Simulation summary

Al3O7V [R3m]; r2SCAN meta-GGA; volume 10.9 Å³/atom
Cr3Se4 [R-3]; MACE-MPA-0 (machine-learned potential); elastic constant C44 23.32 GPa; Poisson's ratio (Hill average) 0.183; longitudinal speed of sound in a polycrystal 2.848 km/s; transverse speed of sound in a polycrystal 1.774 km/s; elastic Debye temperature 212.6 K
HfNbSe2Te2 [Cm]; r2SCAN+rVV10; density of states within about 0.2 eV of the Fermi level 0.472 states/eV per atom
ReSSe5W2 [Cm], -1.5% (001) biaxial strain; r2SCAN+rVV10; density of states within about 0.2 eV of the Fermi level 0.379 states/eV per atom
Au2Ba [Cmmm]; PET-OMat-S (machine-learned potential); bulk modulus 44 GPa
Se5TeTl4 [I4/m]; r2SCAN meta-GGA; density of states within about 0.2 eV of the Fermi level 0.494 states/eV per atom
Lu2OSn [P4/nmm], [110] axis strained by +4.5%, remaining dimensions unchanged; r2SCAN meta-GGA; mean distance to the nearest neighbour 2.478 Å; shortest distance from O to its first shell of neighbours 2.233 Å; longest distance from O to its first shell of neighbours 2.326 Å
3C-SiC [F-43m]; DFT (PBEsol); energy relative to the P63mc structure 1.19 meV/atom
Al2C6Cl10N2S4 [P-1], -2% [001] uniaxial strain; r2SCAN+D4; volume 22.0 Å³/atom [experiment: unstrained Al2C6Cl10N2S4 (P-1): volume 22.63 Å³/atom (293 K, diffraction)]
CrMn3Ta2 [R-3m], 120° spin structure; AM05; largest spin moment on one atom 0.004 μB
B3CFeMn3 [Pm]; DFT (PBEsol); lattice constant a 3.996 Å; lattice constant b 2.885 Å; lattice constant c 5.437 Å; density 7.024 g/cm³; mean distance to the nearest neighbour 1.929 Å; β of the conventional cell 90.79 °
AsGa4In3P6 [R3m]; GFN1-xTB (tight binding); volume 23.9 Å³/atom
HfS4Se4Ti2Zr [C2/m], pressure: 3 GPa; r2SCAN+D3(BJ); lattice constant a 11.41 Å; lattice constant b 7.090 Å; lattice constant c 8.344 Å; density 5.410 g/cm³; mean distance to the nearest neighbour 2.486 Å; shortest distance from Se to its first shell of neighbours 2.543 Å
Ni2Pt7 [Fmmm]; HSE06 hybrid DFT (remark: doubtful); formation energy -0.24 eV/atom
Cs2NiPdRb2Se4 [Pmm2]; r2SCAN+rVV10; electron effective mass 0.80 m_e
FeO6Pb2Ti [Fm-3m]; HSEsol; computed band gap 0.00 eV
Hf2N4VZr [Pmmm], pressure: 3 GPa; DFT (PBEsol) (remark: doubtful: the run may have ended in a false, metastable or unconverged electronic or spin state); density of states within about 0.2 eV of the Fermi level 0.483 states/eV per atom; largest spin moment on one atom 0.000 μB
FeNi4V [Cmmm]; DFT-LDA (remark: doubtful: it includes the strain energy of another functional's geometry); formation energy -0.17 eV/atom
SrV2O5 [Pmmn]; r2SCAN meta-GGA; magnetic moment 0.00 μB/atom
Sn2W2S3Se5 [P3m1]; DFT-LDA; density of states within about 0.4 eV of the Fermi level 0.355 states/eV per atom
B3GaP2Sb2 [Amm2]; DFT (PBEsol); formation energy 0.17 eV/atom
Lu3Sb4Sc [Pm-3m], +3% [111] uniaxial strain; HSE06 hybrid DFT; computed band gap 0.00 eV
Cu2CrBr6 [R3]; rev-vdW-DF2+SOC; magnetic moment 0.24 μB/atom
AlBa3GeSn2 [Imm2], -1.5% [100] uniaxial strain; r2SCAN meta-GGA; longest distance from Al to its first shell of neighbours 2.709 Å; mean transverse strain 0.316 %